Hf2ZrSe6 in P-3m1, Ti substituting for Zr, 1 in 4 by PBE+D3(BJ) -> unit cell dimension a 3.706 angstrom, cell parameter along the c axis 18.13 angstrom, ⟨d⟩ from the doped site to its 6 NNs 2.587 angstrom, relative change in volume per atom -1.309 %
Tl3AsSeS2 in Cm by MACE-MPA-0 (machine-learned potential) (remark: doubtful: the cell and its end members may not have kept one structure) -> excess enthalpy over a mechanical mixture of R3m Tl3AsSe3 and R3m Tl3AsS3 2.077 meV/atom
orthorhombic NiGe in Pnma, (010) surface, 7.0 Å film by DFT-PBE -> density of states N(E) averaged over approximately EF ± 0.4 eV 0.549 states/eV per atom
BN in Fmm2, atomically thin sheet, layer count 1 by revPBE -> calculated E_gap 4.68 eV [lab value: BN (hexagonal, P63/mmc): band gap = 5.9 eV (monolayer, 298 K, approximate value)]
MnHgSeTe(11-20) surface in P3m1, 6.6 Å thick layer by DFT (LDA) (remark: not the ground state) -> maximum site-projected spin moment 4.726 μ_B
Hf2SSe3 in C2/m, atomically thin sheet, layer count 1 by optB88-vdW -> calculated E_gap 0.70 eV [lab value: bulk Hf2SSe3 (alloy, P-3m1): band gap = 1.35 eV (300 K, optical absorption edge)]
GeSb2SeTe3 in R3m, atomically thin sheet, layer count 1 by MACE-MPA-0 (machine-learned potential) (remark: doubtful: it includes the strain energy of another functional's geometry) -> formation energy -0.17 eV per atom
rhombohedral MoS2, atomically thin sheet, 4-layer by PBE+D3(BJ) -> electron effective mass m* 0.74 m_0
Ba2ZrTiO6 in Fm-3m, Cl_O defect, 1 in every 24 substituted by vdW-DF2 (remark: doubtful: it includes the strain energy of another functional's geometry) -> substitution energy E_sub 3.73 eV
SnBiSbS4, neutral Bi_Sb defect in a sheet, calculated in a cell of 28 atoms by PBE+D3(BJ) (remark: doubtful) -> electron affinity 5.23 eV
SnSb2S2Te2, neutral S_Te defect (next to 3 Sb) in a sheet, in-plane strain εxx = εyy = -0.5%, 28 atoms per cell by DFT-r2SCAN -> calculated widest DOS gap near the Fermi level EF 0.353 eV, calculated occupied-unoccupied gap 0.353 eV
Ti2CO in R-3m, (10-10) surface, 3.5 Å film by DFT-PBEsol -> vacuum work function 3.12 eV
C54 TiSi2 in Fddd by DFT-PBE -> density of states N(E) averaged over approximately EF ± 0.4 eV 0.356 states/eV per atom
MgZnO2(11-20) surface in P3m1, 4.9 Å thick layer by DFT-PBEsol -> nearest-neighbor distance averaged over all atoms 1.906 angstrom, slab thickness between the outermost nuclei 3.295 angstrom, shortest interatomic distance d_min 1.865 angstrom
PdCd3 in Pm-3m by vdW-DF-cx -> Fermi velocity averaged over the Fermi surface 12.06 10⁵ m/s
Hf2Ti3CN4 in R-3m, B_N defect (next to 3 Hf and 3 Ti), with 25% boron by vdW-DF-cx -> density of states N(E) averaged over approximately EF ± 0.4 eV 0.359 states/eV per atom
VS2 in P-3m1, atomically thin sheet, 2-layer by r2SCAN+rVV10 -> vacuum work function 5.67 eV
InAlSbBi in R3m by SevenNet-0 (machine-learned potential) -> Voigt–Reuss–Hill shear modulus 11.56 GPa, Hill Young's modulus EH 31.30 GPa, elastic stiffness coefficient c11 54.64 GPa, elastic stiffness coefficient c12 28.91 GPa, elastic stiffness coefficient c13 25.94 GPa, elastic stiffness coefficient c33 51.36 GPa
HfZrSe2Te2 in Pm by rev-vdW-DF2 (remark: doubtful: it includes the strain energy of another functional's geometry) -> formation energy -1.10 eV per atom
HfOs2 Laves phase, Ti_Hf defect, 1 in every 12 substituted by DFT-r2SCAN -> substitution energy E_sub 0.57 eV
HfTiN2 in P4/mmm, C substituting for N (next to 2 Hf and 4 Ti), 1 in 16 by DFT-PBEsol -> density of states N(E) averaged over approximately EF ± 0.4 eV 0.379 states/eV per atom
TiMoFe2 in P4/mmm by EAM (force field) -> elastic stiffness coefficient c44 96.76 GPa, Hill-averaged Poisson ratio 0.302, longitudinal wave speed cL in a polycrystal 5.888 km/s, polycrystalline shear wave velocity 3.134 km/s, ΘD (elastic) 434.8 K
Janus PtSSe in P3m1 by PBE+D3(BJ) -> formation energy -0.41 eV per atom
Ag3Sn, (100) film, about 7 Å thick, with Pd for the outermost Ag by DFT-PBEsol -> nearest-neighbor distance averaged over all atoms 2.764 angstrom, thickness d from the bottommost to the topmost atom 4.843 angstrom, distance from a substituted site to the nearest host atom in the film 2.717 angstrom